Calculated properties

According to DFT (r2SCAN), Cu3Au-type TiZn3 has a volume of 14.6 Å³/atom. In experiments on it, the volume is 15.20 Å³/atom (diffraction).

At the DFT (r2SCAN) level, MnGe2 (space group I4/mcm) shows a magnetic moment of 0.00 μB/atom.

According to r2SCAN+rVV10, the (102) surface of ThCr2Si2C (space group P4/mmm) has a work function of 3.88 eV.

At the DFT (r2SCAN) level, TiIr3Al2 (space group P-3m1) (remark: the magnetic order is undecided) shows a magnetic moment of 0.16 μB/atom.

At the r2SCAN+rVV10 level, the (0001) surface of BaSn2P2 (space group R-3m) shows a surface energy of 0.34 J/m2.

At the hybrid DFT (HSE06) level, Hf2ZrN4 (space group C2/m) shows a calculated band gap of 1.83 eV.

At the DFT (r2SCAN) level, the (0001) surface of ZrFe3Ge2 (space group P63/mmc) shows an adsorption energy of H by r2SCAN of -1.06 eV, an adsorption energy of O by r2SCAN of -3.00 eV and an adsorption energy of H less that of O by r2SCAN of 1.94 eV.

According to r2SCAN+rVV10, cubic perovskite RbPaO3 has a formation energy of -3.40 eV/atom.